Simulation summary

Within r²SCAN, the (1 1 0) face of B2 AlNi (slab thickness = 22.5 Å) is found to have an electron work function of 4.86 eV. Experiment gives it a work function of 4.81 eV (CsCl structure (B2), (110) face, photoemission low-energy cutoff).